Calculated properties

DFT-r2SCAN gives aluminum oxide (Al2O3) in C2/c, no. 15 a V/N of 9.2 A^3/atom. As measured, Al2O3 (R-3c) has a volume of 8.47 Å³/atom (diffraction).

r2SCAN+rVV10 gives KTlCdCl6 in P312 a V/N of 29.1 A^3/atom.

r2SCAN+rVV10 predicts that rubidium scandium tin bromide (RbScSnBr6) in P312, no. 149 has a V/N of 36.5 A^3/atom.

DFT-r2SCAN gives intermetallic ZrNbCo in Ima2, no. 46 a V/N of 16.6 A^3/atom.